Computed values

Calculations on RhRaNaF₆ (P312) with r²SCAN yield an enthalpy of formation of -2.87 eV atom⁻¹.
Calculations on Mn₂CrAs₃ (P2/m) with r²SCAN yield an enthalpy of formation of -0.43 eV atom⁻¹.
With r2SCAN+rVV10, we obtain for SnK₂HBr₅ (Cmc2₁) an enthalpy of formation of -1.21 eV atom⁻¹.
With r2SCAN+U, we obtain for Ra2Mn(OH)6 (P21/c) an enthalpy of formation of -1.79 eV atom⁻¹.
With r²SCAN, we obtain for BaVNiP2 (I-4m2) an enthalpy of formation of -1.04 eV atom⁻¹.
Calculations on Ir₆RhLa₁₂ (R3̄) with r²SCAN yield an enthalpy of formation of -0.71 eV atom⁻¹.
Calculations on GaRu (C2/m) with r²SCAN yield an enthalpy of formation of -0.26 eV atom⁻¹. In experiments on GaRu (Pm-3m), the formation enthalpy is -70.8 kJ/mol (powder, high-temperature direct synthesis calorimetry).
With r2SCAN+U+rVV10, we obtain for molybdenum oxytrichloride (P2₁/c) an enthalpy of formation of -1.24 eV atom⁻¹. Experiment gives MoOCl3 (phase not stated) a formation enthalpy of -623.08 kJ/mol.